| Crystal | Symmetry | System | measured | Functional | Remark | Result |
|---|---|---|---|---|---|---|
| AuNaSeS | Cm | - | - | HSE06 | - | energy of formation -0.5 eV/atom |
| RbNaCrO4 | P63 | - | - | r2SCAN+rVV10 | - | volume 18 Å³/atom |
| Ga2Co15Sm2 | R-3m | - | - | r²SCAN | 4f moments left out | largest atomic moment 1.84 μB; magnetisation 1.12 T; size of the spin polarisation at Fermi level 51 %; lead of parallel spins over the best other order 127 meV per magnetic atom |
| ordered CsCd0.5Zn0.5As | P-6m2 | - | - | HSEsol | - | calculated band gap 0.4 eV |
| TlCs7I8 | Fm-3m | no spin | - | HSEsol | - | density 4.10 g/cm³ |
| ZnTh2 | I4/mcm | - | - | r²SCAN | - | net moment 0.0 μB/atom |
| VTaSi | P4/nmm | - | - | r²SCAN | - | volume 15 Å³/atom |
| Lu4C3 | I-43d | - | - | r²SCAN | - | density 11.16 g/cm³; energy above competing phases -8 meV/atom; cohesive energy 6.24 eV/atom |
| ZrNpC2 | P4/nmm | - | - | r²SCAN | - | shear modulus 93 GPa; Young's modulus 234 GPa |
| Ni2CoMg3 | Fd-3m | - | - | r²SCAN | - | density 4.59 g/cm³; energy above competing phases 30 meV/atom; cohesive energy 3.27 eV/atom; states at Fermi level 0.53 per eV per atom |
| RuOF3 | C2 | - | - | r²SCAN | - | largest altermagnetic splitting 0.26 eV; mean altermagnetic splitting 0.061 eV; lead of the best altermagnetic order over the best other 9.1 meV per magnetic atom |
| ReMn2 | Cmcm | - | - | GGA-PBE | - | energy of formation 0.1 eV/atom |
| MnCdO3 | Pnma | - | - | r2SCAN+U | - | energy of formation -1.6 eV/atom |
| CuY3SiS7 | P6_3 | - | - | r2SCANh | - | net moment 0.0 μB/atom |
| CoFe3Sc2 | R-3m | transition: Curie | - | PBE linear response, mean field | - | mean-field Curie temperature by linear response 1271 K |
| rock-salt europium(II) selenide | - | - | volume = 29.66 Å³/atom (diffraction) | r2SCAN+rVV10 | - | volume 28 Å³/atom |